Computed values

At the r2SCAN level, tetragonal VCoPt14 in P4/mmm, tetragonal shows a mean atoms-in-molecules (AIM) charge on V of 1.45 e, a mean atoms-in-molecules (AIM) charge on Co of 0.80 e and a mean atoms-in-molecules (AIM) charge on Pt of -0.16 e.
According to r2SCAN, Li2NiP2 in P4/mbm has an orbital-resolved DOS at EF for Ni 3d (eV⁻¹ per Ni atom) of 0.56 and an orbital-resolved DOS at EF for P 3p (eV⁻¹ per P atom) of 0.33.
According to r2SCAN, orthorhombic ErAlGe in Cmcm, orthorhombic has a volume-normalized absorption cross section of a small nanosphere in water (400–700 nm) of 11 μm²/μm³ and a volume-normalized absorption cross section of a small nanosphere in water (700–1350 nm) of 4.4 μm²/μm³.
At the r2SCAN level, monoclinic La3AuC in C2/m, monoclinic shows a product of resistivity and electron mean free path along the least favourable axis of 107 ×10⁻¹⁶ Ω m².
According to r2SCAN, tetragonal Y2IrIn8 in P4/mmm, tetragonal has a density of states at the Fermi energy including spin-orbit interaction of 0.37 per eV per atom.
According to r²SCAN+U, triclinic Ca3Y9Al18CrSiO48 in P1, triclinic has a magnetic moment at the Cr site of 1.04 μ_B.
At the r2SCAN level, trigonal LaMgPt2Zn2 in P-3m1, trigonal shows a real part ε1 of the complex permittivity for 633 nm light of -7.8 and an ε″(633 nm) of 21.
At the r2SCAN level, rhombohedral RaRuF6 in R-3m, rhombohedral shows a magnetic moment of 0.00 μ_B/atom.
At the r²SCAN shifted to the HSE06 gap level, LiSm2OsO6 in P21/c shows a RI at 589 nm (5° from the c axis) of 2.25, a refractive index at 589 nm in a direction 36° from the a axis of 2.30 and a principal refractive index at 589 nm (15° from b) of 2.40.
According to r²SCAN+rVV10, monoclinic Cs2Na2NpTe4 in C2/m, monoclinic has a hole mass along the b-axis of 1.8 mₑ, a hole effective mass at 3 degrees from the crystallographic a direction of 3.5 mₑ and a hole effective mass at 3° from the normal to the ab plane of 37 mₑ.
At the r2SCAN level, tetragonal TiNbWZn in P4mm, tetragonal shows a volume per atom of 16.1 Å^3/atom.
At the r²SCAN+rVV10 level, Ba4IrSe in C2/m shows an orbital-resolved DOS at EF for Ba 5d (eV⁻¹ per Ba atom) of 0.48, an orbital-resolved DOS at EF for Ir 5d (eV⁻¹ per Ir atom) of 0.089 and an orbital-resolved DOS at EF for Se 4p (eV⁻¹ per Se atom) of 0.10.
At the r2SCAN level, monoclinic CeCrOSe2 in C2/m, monoclinic shows a magnetic moment of 0.80 μ_B/atom.
At the r²SCAN with spin–orbit coupling level, monoclinic AuRhS2 in P2/c, monoclinic shows a valence-band spin splitting of 0.00 meV, a spin-splitting coefficient αVB of 0.00 eV Å, a spin-orbit-induced spin splitting in the conduction band of 0.00 meV and a conduction band spin splitting parameter αc of 0.00 eV Å.
According to r2SCAN, rhombohedral InNbF6 in R-3, rhombohedral has a mean atoms-in-molecules (AIM) charge on In of 1.01 e, a mean atoms-in-molecules (AIM) charge on Nb of 3.16 e and a mean atoms-in-molecules (AIM) charge on F of -0.69 e.
At the r²SCAN+rVV10 level, tetragonal Ba2ZrSe2S2 in I4/mmm, tetragonal shows an elastic constant C11 of 127 GPa, an elastic constant C12 of 30.6 GPa, an elastic constant C13 of 27.2 GPa, an elastic constant C33 of 106 GPa, an elastic constant C44 of 20.1 GPa and an elastic constant C66 of 30.8 GPa.
According to r2SCAN, cubic ZnIr2Se4 in Fd-3m, cubic has an Ir–Se nearest-neighbor distance of 2.49 Å and a Zn–Se nearest-neighbor distance of 2.51 Å.
At the r²SCAN+rVV10 shifted to the HSE06 gap level, orthorhombic NH4VO3 in Pbcm, orthorhombic shows an index of refraction along a at a wavelength of 589 nm of 1.98, a refractive index along the b axis at 589 nm of 1.98 and an index of refraction along c at a wavelength of 589 nm of 1.84. When NH4VO3 (Pbcm) is measured, the refractive index is 1.9 (at 589 nm, middle principal value) and the refractive index is 1.9 (powder, at 589 nm, middle principal value, grain immersion in white light).
According to HSE06, Na3MnTi2Te6 in C2/m has a calculated minimum direct energy gap of 0.68 eV.
At the r²SCAN+rVV10 level, orthorhombic SrLuCuTeSe2 in Cmcm, orthorhombic shows an electric field gradient Vzz at Te of -7.85 ×10²¹ V/m², a (Vxx − Vyy)/Vzz at the Te site of 0.49, an electric field gradient Vzz at Se of 8.21 ×10²¹ V/m² and a (Vxx − Vyy)/Vzz at the Se site of 0.40.
According to r2SCAN, monoclinic AgV3O8 in C2/m, monoclinic (remark: elastically unstable) has an elastic constant C11 of 96.4 GPa, an elastic constant C12 of 57.2 GPa, an elastic constant C13 of 25.9 GPa, an elastic constant C22 of 181 GPa, an elastic constant C23 of 32.7 GPa and an elastic constant C33 of 49.9 GPa.
At the r²SCAN+U level, ludwigite-type MgFe2O2(BO3) shows a dE_g/dP of -4.0 meV/GPa, a calculated V(dE_g/dV) of 0.68 eV, a calculated aV (lowest direct gap) of 0.68 eV, a logarithmic volume derivative of the magnetic moment of 0.08 and a bulk modulus of 171 GPa.
According to r2SCAN, tetragonal Rh2PtSn in P4/mmm, tetragonal has a L* value of 83, a CIELAB a* of -1, a CIELAB b* of 3 and a CIELAB chroma C* of 3.
At the r²SCAN+U level, perovskite MnVO3 in Pnma, orthorhombic shows an electron effective mass m* of 1.40 mₑ.
According to r2SCAN, orthorhombic LaFe2AsN in Cmcm, orthorhombic has a mean atoms-in-molecules (AIM) charge on La of 1.70 e, a mean atoms-in-molecules (AIM) charge on Fe of 0.54 e, a mean atoms-in-molecules (AIM) charge on As of -1.14 e and a mean atoms-in-molecules (AIM) charge on N of -1.63 e.
At the r2SCAN level, tetragonal La4IrIn3 in P4/mmm, tetragonal (remark: metallic, and in good metals electrons carry most of the heat) shows a bulk/shear modulus ratio of 2.76, a longitudinal elastic wave velocity (vl) of 3.21 km/s, a shear wave velocity of 1.58 km/s, an average sound velocity of 1.78 km/s, a θD of 173 K and a minimum lattice thermal conductivity κ_min of 0.38 W/(m K).
According to r2SCAN, Rb2KPbF8 in P2/m has a depth of the opposite-spin VBM below the overall VBM of 0.04 eV and a CBM offset between the two spin channels of 2.05 eV.
According to r2SCAN, tetragonal Sr2Ir4GeAs3 in P-4m2, tetragonal (remark: metallic, and in good metals electrons carry most of the heat) has a bulk/shear modulus ratio of 2.40, a longitudinal elastic wave velocity (vl) of 4.46 km/s, a shear wave velocity of 2.31 km/s, an average sound velocity of 2.59 km/s, a θD of 290 K and a minimum lattice thermal conductivity κ_min of 0.72 W/(m K).
According to r²SCAN+rVV10, rhombohedral Na4DySc3Te8 in R-3m, rhombohedral (remark: 4f levels left out) has a calculated VBM–CBM gap of 1.04 eV.
According to r2SCAN, orthorhombic ZrTi2Te in Cmcm, orthorhombic has a bulk modulus of 115 GPa.
At the r2SCAN level, Sr3Sc2Ge3O12 in Ia-3d shows a mean atoms-in-molecules (AIM) charge on Sr of 1.63 e, a mean atoms-in-molecules (AIM) charge on Sc of 2.15 e, a mean atoms-in-molecules (AIM) charge on Ge of 2.43 e and a mean atoms-in-molecules (AIM) charge on O of -1.37 e.
According to r2SCAN, La3ScMg4 in P4/mmm has a L* value of 81, a CIELAB a* of 5, a CIELAB b* of 2 and a CIELAB chroma C* of 5.